Calculated properties

Si<sub>2</sub>C<sub>3</sub> (R3m); rev-vdW-DF2 (remark: doubtful); DOS near E<sub>F</sub> (about ±0.2 eV) 0.147 states/eV per atom
TiMo<sub>2</sub>PtS<sub>8</sub> (P3m1), +1% (0001) biaxial strain; PBE+D3(BJ); out-of-plane strain normal to (0001) -0.503 %
delta2-molybdenum mononitride; PET-MAD-S 1.6 (machine-learned potential); E<sub>form</sub> -0.51 eV per atom; vs experimental value: MoN (phase not stated): formation enthalpy -17 kcal/mol
VNbO<sub>4</sub> (I-4m2), spin-polarized, FM; GGA-PBEsol; length of lattice vector a 3.857 Å; cell parameter along the c axis 9.634 Å; density 4.817 g cm⁻³; average nearest-neighbor distance 1.969 Å
ZnPbSeTe (P3m1); HSE; calculated band gap E<sub>g</sub> 1.21 eV
Ca<sub>2</sub>AgSn (Amm2); GGA-PBE; volume 28.1 Å^3/atom
InAlO<sub>3</sub> (P6<sub>3</sub>/mmc), +1% (0001) biaxial strain; GGA-PBEsol; lowest optical-branch frequency at the BZ center (negative for an imaginary mode) 91.98 cm⁻¹; orientationally averaged electronic relative permittivity ε<sub>r</sub>,∞ 3.982; polarization-averaged long-wavelength refractive index 1.996; linear birefringence (e-ray index minus o-ray index) -0.053
Ta<sub>3</sub>Mn<sub>3</sub>Al<sub>2</sub> (R3m); PET-OMat-S (machine-learned potential); lowest optical-branch frequency at the BZ center (negative for an imaginary mode) 86.24 cm⁻¹
AuI<sub>2</sub>Cl (Cmcm), 1.5 GPa; r²SCAN; volume 30.8 Å^3/atom
Rb<sub>2</sub>Sn<sub>2</sub>O<sub>3</sub> (R-3m), keeping the K<sub>2</sub>Sn<sub>2</sub>O<sub>3</sub> lattice; GGA-PBE; directionally averaged hole effective mass (harmonic mean) 0.196 mₑ
MgZn2O3 (R3); GGA-PBE; calculated band gap E<sub>g</sub> 1.54 eV; vs experimental value: MgZn2O3 (alloy, P63mc): band gap 3.99 eV (film, optical transmission)
fluorite-type platinum dialuminide; WC; volume 17.2 Å^3/atom; vs experimental value: volume 17.20 Å³/atom (diffraction)
K2PdO2 (Immm); SCAN; calculated minimum direct band gap 1.958 eV
Ba<sub>2</sub>SrPBi (P4/mmm); GGA-PBE; E<sub>form</sub> -0.95 eV per atom
PtCo<sub>3</sub>CuAl<sub>3</sub> (P4mm); GGA-PBE; density 8.775 g cm⁻³; average nearest-neighbor distance 2.479 Å; length of lattice vector a 2.892 Å; cell parameter along the c axis 11.69 Å; mean bond length between the Co site and its 14 nearest neighbours 2.654 Å
TiCo (Pm-3m), 4 GPa; RPBE (remark: doubtful); net magnetic moment μ 0.43 μB per atom
SiTe2 (Ibam); r²SCAN+rVV10 (remark: without LO-TO splitting); highest-frequency Γ mode without LO–TO splitting 411 cm⁻¹
CdHgC2S6 (R-3); optB88-vdW; calculated minimum direct band gap 1.024 eV
α-gallium nitride, ε_[1-100] = +2%, uniaxial; GFN1-xTB (tight binding); volume 13.1 Å^3/atom; vs experimental value: unstrained GaN (P63mc): volume 11.52 Å³/atom (diffraction)
Hf<sub>2</sub>Zr<sub>3</sub>TiN<sub>6</sub> (P3m1); PW91 (remark: doubtful: it includes the strain energy of another functional's geometry); E<sub>form</sub> -1.75 eV per atom
Ag<sub>2</sub>CdGeO<sub>4</sub> (P-3m1); PBE+D3(BJ); length of lattice vector a 3.077 Å; cell parameter along the c axis 12.63 Å; density 7.452 g cm⁻³; average nearest-neighbor distance 2.195 Å
Cd<sub>3</sub>Br<sub>4</sub>Cl<sub>2</sub> (P-1), -1.2% (100) biaxial strain; r²SCAN; calculated minimum direct band gap 3.595 eV
Ge<sub>4</sub>Si<sub>5</sub>C<sub>5</sub> (Cm); PET-OMat-S (machine-learned potential); E<sub>form</sub> 0.46 eV per atom
FePdCo<sub>2</sub> (I4/mmm), -2.4% (001) biaxial strain; DFT-LDA; net magnetic moment μ 1.58 μB per atom